With r²SCAN+D3(BJ), we obtain for the (010) surface of Y2Rh2Zn (Immm) (5.8 Å film) a work function of 3.50 eV.
With GGA-PBEsol, we obtain for Cr1 Mn1 Si1 V1 (110) (F-43m, cubic) (8.0 Å thick) (remark: doubtful) a calculated band gap of 0.00 eV.
With SevenNet-0 (machine-learned potential), we obtain for the neutral point defect V_Se in a sheet of Cl1 Sc1 Se1 (36-atom supercell, referenced to the pure elements) a formation energy of 2.39 eV.
With GGA-PBEsol, we obtain for Co1 Cu8 Fe1 Pt6 (P-1, triclinic) a volume of 12.9 Å³ per atom.
Calculations on H substituting for O (next to 1 Al and 1 Si) in sillimanite (Al2SiO5) (Pnma) (1 in 20) with r²SCANh yield a calculated widest gap near the Fermi level of 4.132 eV, a calculated gap between filled and empty levels of 2.287 eV, a net spin moment of the cell of 1 μB and a largest spin moment on one atom of 0.248 μB. When undoped Al2SiO5 (Pnma) is measured, the band gap is 9.1 eV (single crystal, XPS valence edge plus core-level electron energy loss onset).
Calculations on a neutral Co-on-Ga antisite in Co3Ga3Ge (R-3m) (28-atom cell) with HSE yield a density of states within about 0.4 eV of the Fermi level of 0.272 states/eV per atom, a spin polarisation near the Fermi level of 0.81 %, a net spin moment of the cell of 14.2 μB and a largest spin moment on one atom of 2.192 μB.
Calculations on the neutral point defect Ca_W in Ca1 N4 Sr2 W1 (Pmn21, orthorhombic) (32-atom supercell, referenced to the pure elements) with AM05 (remark: doubtful: it includes the strain energy of another functional's geometry) yield a formation energy of 8.50 eV.
Calculations on Ba1 In4 La1 Sr2 (I4/mmm, tetragonal) with SevenNet-0 (machine-learned potential) yield a transverse speed of sound in a polycrystal of 1.273 km/s and an elastic Debye temperature of 131.3 K.
Calculations on ordered Mg0.5Zn0.5Se0.5Te0.5 (R3m, rhombohedral) with GGA-PBEsol yield an elastic constant C44 of 14.34 GPa, a Poisson's ratio (Hill average) of 0.333, a longitudinal speed of sound in a polycrystal of 4.015 km/s, a transverse speed of sound in a polycrystal of 2.008 km/s and an elastic Debye temperature of 222.9 K.
Calculations on Ca1 F6 Sn1 (001) (Fm-3m, cubic) (12.7 Å thick) with GGA-PBEsol yield a surface energy of 0.31 J/m².
Calculations on Ge1 In2 Mg3 Pd2 Ru1 (Amm2, orthorhombic) with SOGGA yield a volume of 17.2 Å³ per atom.
With GGA-PBEsol, we obtain for Be1 Mn1 Te2 (Cm, monoclinic) (remark: not the ground state) a calculated band gap of 0.00 eV.